Computed values

Compound & Space group & Case & Method & Average volume per atom [Å^3/atom] & lab value \\
\hline
2H-SiC & - & - & GFN1-xTB (tight binding) & 11.3 & volume 10.34 Å³/atom (diffraction) \\
MoFePt2 & No. 123 & - & mBEEF & 14.1 & - \\
Cu2C2N2SeS & No. 6 & superlattice, 3/3 stacking & PBEsol & 17.8 & - \\
L12 TmAl3 & - & - & PBEsol & 18.3 & - \\
Rb2K2AgAuP2 & Pm & 2 + 2 superlattice & PBEsol & 28.8 & - \\
NbIr3 & P63/mmc & - & PBEsol & 14.6 & NbIr3 (Pm-3m): volume 14.75 Å³/atom (diffraction) \\
Rb2SrCaAsP & No. 25 & superlattice, 1/1 stacking & r2SCAN & 36.3 & - \\
ZrSnO4 & No. 115 & superlattice, 1/1 stacking & HSE06 & 11.4 & - \\
NbVC2 & P4/mmm & 1 + 1 superlattice & HISS & 9.9 & - \\
Mn2Rh2Co2AlGa & No. 115 & superlattice, 1/1 stacking & SOGGA & 12.2 & - \\
Mo4C3 & No. 166 & - & PBEsol & 11.2 & - \\
Ru2SiGe & No. 164 & superlattice, 3/3 stacking & PBEsol & 12.9 & - \\
ErVS4 & I41/amd & - & PBEsol & 23.0 & - \\
LaScAl2O6 & No. 123 & superlattice, 1/1 stacking & MACE-MPA-0 (machine-learned potential) & 10.4 & - \\
CoN & F-43m & - & PBEsol & 9.2 & - \\
MgIrZn & No. 38 & - & PBEsol & 14.5 & - \\